MoIr2Co (I4/mmm) by PBEsol → computed band gap 0.0 eV
SrZn3 (Pmmn), (100) surface, 4.3 Å film by r2SCAN → mean distance to the nearest neighbour 2.717 Å, distance between the film's outermost nuclei 2.127 Å, shortest distance between two atoms 2.521 Å
tetragonal AlMn (P4/mmm), gold-for-aluminum substitution, 1 out of 16 by PBEsol → substitution energy 0.8 eV
Ga2Nb2Ti, (100)-cut slab, around 14 Å in thickness, indices relative to the ordered structure's axes, outermost Ga exchanged for In by r2SCAN → density of states within about 0.2 eV of the Fermi level 0.600 states/eV per atom, spin polarisation near the Fermi level -5.89 %, largest spin moment on one atom 0.791 μB
ReTe2 (Pa-3) by PBEsol → volume 22 Å³/atom
In2Al3Sb5 (Imm2) by HSE06 → computed smallest direct gap 1.303 eV
orthorhombic CsPdRbS2 (Imm2), (100) facet, 11.0 Å thick film by HSE06 → computed smallest direct gap 1.299 eV
orthorhombic BaBi2Mg2 (Fmmm) by HSE06 → volume 32 Å³/atom; vs expt.: BaBi2Mg2 (P-3m1): volume 33.63 Å³/atom (diffraction)
Y3Ag2In (P4/mmm) by r2SCAN → density of states within about 0.2 eV of the Fermi level 0.641 states/eV per atom
cubic AsSe3Y4 (Pm-3m), chlorine-for-selenium substitution, 1 out of 12 by HSE06 → density of states within about 0.4 eV of the Fermi level 0.403 states/eV per atom
ZnMoO4 (P2/c), Se substituting for Mo, 1 in 4 by PBEsol → substitution energy 6.0 eV
tetragonal H4PtSr2 (I4/mmm) by PBE0 → computed widest gap near the Fermi level 1.997 eV, computed gap between filled and empty levels 1.997 eV
monoclinic ordered Ge0.125Si0.875 (C2/m), neutral interstitial silicon, supercell of 48 atoms by r2SCAN (remark: doubtful) → computed widest gap near the Fermi level 0.216 eV
trigonal Mo3S5Se3Sn (P3m1), neutral selenium on the molybdenum site (next to 6 S), supercell of 36 atoms by r²SCAN+D3(BJ) → computed gap between filled and empty levels 0.000 eV
Fe5Co (P-1) by PBEsol (remark: doubtful: it relaxed to a cell whose proportions differ from the given one's by over 8%) → net magnetic moment 2.3 μB/atom
UHg2 (P6/mmm), (10-10) surface, 13.2 Å film by PBEsol+SOC → net magnetic moment 1.1 μB/atom
W3MoS3Te5 (P1), neutral Te vacancy (site 3 of 5), 24-atom cell, from the pure elements by r2SCAN (remark: doubtful: it includes the strain energy of another functional's geometry) → formation energy 2.3 eV
monoclinic AgAu6Ba2Zn (C2/m), (010) facet, 13.8 Å thick film by HSE06 → computed band gap 0.0 eV
InGaNSb (Pmn21) by r²SCAN+D4 → density of states within about 0.4 eV of the Fermi level 0.151 states/eV per atom
orthorhombic Ag6Au5Zn (Immm) by PET-OMat-S (machine-learned potential) → formation energy -0.1 eV/atom
orthorhombic CoFe2Sn3 (Cmmm) by r2SCAN → lattice constant a 5.289 Å, lattice constant b 9.185 Å, lattice constant c 4.507 Å
RaHN (I4mm), O substituting for N, 1 in 8 by PBEsol → substitution energy -2.3 eV
orthorhombic Al5As8BGa2 (Fmm2), neutral vacant gallium site, pure-element reservoirs, 32-atom supercell by HSE06 (remark: doubtful: it includes the strain energy of another functional's geometry) → formation energy 4.4 eV
orthorhombic HgNaO4P (Cmcm), sulfur-for-oxygen substitution (site 2 of 2), 1 out of 16 by PBEsol → computed widest gap near the Fermi level 0.940 eV, computed gap between filled and empty levels 0.940 eV
VO2 (P-1), (010) surface, 15.0 Å film by HSE06 → net magnetic moment 0.3 μB/atom
tetragonal ordered Hg0.5Zn0.5O (I-42d), (110) facet, 8.8 Å thick film by r2SCAN → ionization energy 6.3 eV
hexagonal CoS2Ti6 (P-62m) by r2SCAN → density of states within about 0.2 eV of the Fermi level 0.589 states/eV per atom, shear modulus (Hill average) 90.72 GPa, Young's modulus (Hill average) 228.3 GPa, elastic constant C11 276.9 GPa, elastic constant C12 103.0 GPa, elastic constant C13 99.91 GPa
hexagonal Hf10In3Sb3 (P-62m), zinc-for-indium substitution, 1 out of 6 by r²SCAN+SOC → density of states within about 0.4 eV of the Fermi level 0.576 states/eV per atom
Hf3S4Te2 (C2/m), Bi substituting for Hf (5-fold site), 1 in 9 by r²SCAN+rVV10 (remark: doubtful: it includes the strain energy of another functional's geometry) → substitution energy 4.2 eV
tetragonal Al2CuPt2 (P4/mbm), gold-for-platinum substitution, 1 out of 12 by LDA (remark: doubtful: it includes the strain energy of another functional's geometry) → substitution energy 1.4 eV
Co3NiAs3S5 (R3), neutral As vacancy, 24-atom cell by HSEsol → net spin moment of the cell 3 μB, largest spin moment on one atom 1.469 μB
tetragonal Br4Cs2Mg (I4/mmm), (100) facet, 8.0 Å thick film by r2SCAN → surface energy 0.2 J/m2